First-principles data

| Crystal | Symmetry | Case | experimental value | Method | Remark | Result |
|---|---|---|---|---|---|---|
| Ta3CN2 | Amm2 | - | - | WC | - | density of states within about 0.4 eV of the Fermi level 0.252 states/eV per atom |
| ZrSnSe4 | P2/m | sheet, 3 layers | - | PBE+D3(BJ) | - | mean distance to the nearest neighbour 2.694 Å; height between the outermost atoms 15.34 Å; mean spacing of the layers 6.066 Å |
| δ1-molybdenum mononitride | - | - | MoN (P63mc): volume = 10.01 Å³/atom (diffraction) | PBE | - | volume 10.2 Å³ per atom |
| MgS3Zn2 | Cm | - | - | HSE06@PBE | - | calculated band gap 3.76 eV |
| copper(I) chromite | C2/m | v_Cu^{0} defect, 32-site supercell, all Δμ = 0 relative to the elemental phases | - | LAK | doubtful: it includes the strain energy of another functional's geometry | formation energy 1.39 eV |
| GeSe6Sn2 | C2/m | - | - | r2SCAN+D3(BJ) | - | formation energy -0.34 eV per atom |
| anatase-type ZrO2 | I41/amd | (110) surface, 7.1 Å film | bulk ZrO2 (phase not stated): band gap = 5.8 eV | PBEsol | - | calculated band gap 3.25 eV |
| zincite (zinc(II) oxide) | - | (10-10)-oriented surface, 5.6 Å thick film | - | PBE+D3(BJ) | doubtful: it includes the strain energy of another functional's geometry | surface energy 1.11 J/m² |